DFT results

cubic Ge7C (P-43m) (+3% (001) biaxial strain) was studied in AM05, where its theoretical Eg equals 0.00 eV.
monoclinic Pd4TiCaP4 (C2/m) was studied in PBE, where its mean atomic volume equals 16.1 Å³ per atom.
Ta2Nb3N5 (C2/m) (at 16 GPa) was studied in SevenNet-l3i5 (machine-learned potential), where its mean atomic volume equals 10.5 Å³ per atom.
An atomically thin sheet of In4TeSeS2 (in-plane uniaxial ε = +2%, ⊥ shortest lattice translation, other dimensions kept constant) was studied in PBEsol (remark: doubtful), where its ionization energy equals 5.83 eV.
Within WC, trigonal Ga2PbH2 (P-3m1) is found to have a density of states N(E) averaged over approximately EF ± 0.2 eV of 0.175 states/eV per atom.
simple cubic As was studied in PBE+D3(BJ), where its mean atomic volume equals 19.6 Å³ per atom. In the lab, As (R-3m) shows a volume of 21.33 Å³/atom (78 K, diffraction).
monoclinic SnGe3Si2N8 (Pm) (sheared by +3% between the [001] and [010] axes) was studied in PBE+D3, where its theoretical Eg equals 2.00 eV.
MoSTe (P-3m1) (+3% biaxial strain in the (0001) plane, other dimensions held) was studied in HSE06, where its theoretical Eg equals 0.35 eV.
Within PBE, orthorhombic CoErKS3 (Cmcm) is found to have a mean atomic volume of 24.1 Å³ per atom.
Within PBEsol, tetragonal InCa (I4/mmm) is found to have a mean atomic volume of 27.3 Å³ per atom.
triclinic Zr2Br5Cl3 (P1) (-2.4% (010) biaxial strain) was studied in LDA, where its conduction-band effective mass equals 2.20 m0.
wurtzite LiBr (P63mc) was studied in PBEsol, where its length of lattice vector a equals 4.136 angstrom, its lattice parameter c equals 6.614 angstrom, its mass density equals 2.944 g/cm^3 and its mean NN distance equals 2.514 angstrom. Experiment gives LiBr (phase not stated) a density of 3.464 g/cm³ (298 K, cubic).
Within PBEsol, hexagonal BaS (P63/mmc) (ε_[1-100] = +0.8%, uniaxial) is found to have a total energy per atom referenced to zero strain of 0.304 meV atom⁻¹ and a tension-positive uniaxial stress of 0.424 GPa.
Within r2SCAN, tetragonal Hf2LaNaO6 (P4/mmm) (remark: doubtful) is found to have a harmonic mean of the directional hole effective masses of 1.652 m0.
NaFeO2 (P41212) (started as P212121) was studied in PET-OMat-S (machine-learned potential) (remark: not the ground state), where its mean atomic volume equals 14.6 Å³ per atom. As measured, NaFeO2 (Pna21) has a volume of 13.60 Å³/atom (diffraction).
Within PET-OMat-S (machine-learned potential), Ga3As2Sb (P3m1) is found to have a mean atomic volume of 25.9 Å³ per atom.
An atomically thin sheet of Mo2SSe3 (+2.25% in-plane biaxial strain) was studied in HSE06@PBE (remark: doubtful), where its E_vac − E_CBM equals 3.58 eV.
Within MACE-MPA-0 (machine-learned potential), orthorhombic NbTiO4 (Pmn21) is found to have a bulk elastic modulus of 195 GPa.
rhombohedral SnHfO4 (R-3m) (8 GPa) was studied in SevenNet-l3i5 (machine-learned potential), where its mean atomic volume equals 10.8 Å³ per atom.
orthorhombic HfTaCN (Pmm2) was studied in PBE, where its density of states N(E) averaged over approximately EF ± 0.2 eV equals 0.625 states/eV per atom.
trigonal RePtSe4 (P3m1) was studied in rev-vdW-DF2, where its mass density equals 8.939 g/cm^3, its mean NN distance equals 2.531 angstrom, its length of lattice vector a equals 3.621 angstrom, its lattice parameter c equals 11.41 angstrom and its average nearest-neighbor distance at the 6-coordinate Re site equals 2.554 angstrom.
Within PBEsol, A-type Lu2O3 (P-3m1) (+0.75% (0001) biaxial strain) is found to have a mean atomic volume of 12.7 Å³ per atom. Experimentally, unstrained Lu2O3 (I213) has a volume of 14.02 Å³/atom (diffraction).
monoclinic TiHfZn2O6 (C2/m) was studied in PBE, where its conduction-band effective mass equals 1.32 m0.
Within r2SCAN, rhombohedral AgMo (R-3m) (remark: doubtful) is found to have an average electron speed at the Fermi level of 6.022 10⁵ m/s.